Computed values

ordered Al$_{0.5}$In$_{0.5}$N [R$\bar{3}$m], +2.25% uniaxial strain along [0001], other dimensions held
functional: HSE06@PBE
calculated smallest direct gap: 3.353 eV
measured: Al0.5In0.5N (alloy, wurtzite, P63mc): optical gap 2.56 eV (film, sputtered on sapphire, degenerate n-type 10^20-10^21 cm-3, Burstein-Moss shifted)

platinum diphosphide [C2/c]
functional: DFT (PBEsol)
volume: 16.5 Å³ per atom
measured: PtP2 (Pa-3): volume 15.40 Å³/atom (diffraction)